Simulation summary

When Bi2MgSe4 (I-4m2, #119) is calculated with r2SCAN+rVV10, the net magnetization is 0.00 μB per atom.
Experiment gives Li2O2 (P63/mmc) a volume of 8.37 Å³/atom (diffraction). We ran r2SCAN meta-GGA on Li2O2 (Cmce, #64) and found that its V/N is 8.5 Å3/atom.
We ran HSE06 hybrid DFT on RbGeH3 (R3m) and found that its calculated smallest direct gap is 3.65 eV.
We ran r2SCAN+rVV10 on Ac3Bi5Li (P63/mcm, #193) and found that its net magnetization is 0.00 μB per atom.
We ran HSE06 hybrid DFT on Li2GeN2 (I-42d) and found that its calculated smallest direct gap is 4.41 eV.
When N3Rb (C2/m, #12) is calculated with r2SCAN+rVV10, the static relative permittivity is 5.4.
We ran r2SCAN+rVV10 on H4MgSc (P4/mmm, #123) and found that its net magnetization is 0.00 μB per atom.
We ran r2SCAN meta-GGA on LaRh2Si (Cmcm, #63) and found that its spin polarization of the current (negative for minority spin) is 0.0 %, its minimum plasma frequency over all directions is 2.45 eV, its maximum plasma frequency over all directions is 3.75 eV, its resistivity × mean free path (ρλ) is 21.5 10⁻¹⁶ Ω m², its minimum ρλ over the transport axes is 16.2 10⁻¹⁶ Ω m² and its ρλ along the worst axis is 33.5 10⁻¹⁶ Ω m².
We ran r2SCAN meta-GGA on NaPZn (F-43m, #216) and found that its ρ is 3.54 g/cm3, its E_hull (compound itself excluded from the hull) is 192 meV atom⁻¹ and its atomization energy per atom is 2.34 eV atom⁻¹.
We ran HSE06 hybrid DFT on Ba3O9Sc2W (P-3m1, #164) and found that its calculated band gap is 3.84 eV.
We ran DFT-LDA on HgK2Pt (Fm-3m, #225) and found that its V/N is 25.8 Å3/atom.
We ran HSE06+D3 on SSeZr (P3m1, #156) and found that its calculated smallest direct gap is 1.92 eV, its ρ is 4.95 g/cm3 and its E_hull (compound itself excluded from the hull) is 1 meV atom⁻¹.
When Cu4MgP2 (P42/mnm, #136) is calculated with r2SCAN meta-GGA, the net magnetization is 0.00 μB per atom.
When RbNa(BH4)2 (R-3m) is calculated with r2SCAN+rVV10, the ρ is 1.72 g/cm3, the E_hull (compound itself excluded from the hull) is 18 meV atom⁻¹ and the atomization energy per atom is 3.18 eV atom⁻¹.
When As3F10Na (P63, #173) is calculated with r2SCAN meta-GGA, the static relative permittivity is 7.3.
When As2BaCu2Na (P-3m1, #164) is calculated with r2SCAN+rVV10, the solar-weighted absorptance of a planar surface is 58 %, the negative of the ratio of the real to the imaginary part of the permittivity at 1550 nm is 0.05, the power reflection coefficient at 1550 nm is 55 % and the difference in reflectivity between polarization directions at a wavelength of 1550 nm is 35 points.
We ran HSE06 hybrid DFT on Na3BiZn2O6 (C2/m) and found that its formation energy is -1.40 eV atom⁻¹.
We ran Boltzmann equation in PET-MAD, on a structure that the potential relaxed and DFT didn't on hexagonal perovskite BaNiO3 (temperature: 300) and found that its orientationally averaged κ_ph at T = 300 K from the BTE with MLIP force constants is 17.01 W/m·K, its BTE-calculated κ_latt in the direction of easiest heat flow at 300 K (ML interatomic potential) is 45.23 W/m·K, its lattice contribution to the thermal conductivity at 300 K, minimized over direction (Boltzmann equation, ML interatomic potential) is 2.90 W/m·K, its lattice thermal conductivity anisotropy ratio κ_max/κ_min at 300 K (BTE, machine-learned potential) is 15.57, its orientation-averaged phonon thermal conductivity at 300 K excluding phonon-isotope scattering (BTE with MLIP force constants) is 18.09 W/m·K and its mean relative phonon linewidth at 300 K (BTE, machine-learning potential) is 1.5 %.
We ran a calculation of effective masses (r2SCAN on HSE06's structure, without spin-orbit coupling) on Cd3Na2O4 (Cm, #8) and found that its average hole effective mass is 1.77 m0, its m*_DOS,e is 0.21 m0, its lightest principal electron mass is 0.19 m0, its electron effective mass in the heaviest direction is 0.28 m0, its interband spacing to the next-higher band at the electron band edge is 3.96 eV and its density of states effective mass of holes m_dh is 4.25 m0.
When AuNaO4Sr2 (P4/mmm, #123) is calculated with r2SCAN meta-GGA, the formation energy is -2.00 eV atom⁻¹.
When AsCa2O6Sc (R-3, #148) is calculated with r2SCAN meta-GGA (remark: without LO-TO splitting), the highest-frequency Γ mode without LO–TO splitting is 805 cm⁻¹.
When Al4Ga2O9 (C2/c, #15) is calculated with r2SCAN meta-GGA, the formation energy is -2.89 eV atom⁻¹.
When CeFe4As12 (Im-3) is measured, the band gap is 0.01 eV (filled skutterudite, polycrystal, from resistivity; single crystal metallic above 150 K, electrical resistivity). When CeFe4As12 (Im-3) is calculated with r2SCAN meta-GGA, the calculated band gap is 0.00 eV.
We ran PBEsol, for the best-conducting or the mean polarisation on Li2Mg2Ga5Al (P4/mmm) (wavelength: 300, thickness: 10) and found that its energy of the lowest-lying plasmon mode for the most conducting or the mean polarization is 13.40 eV.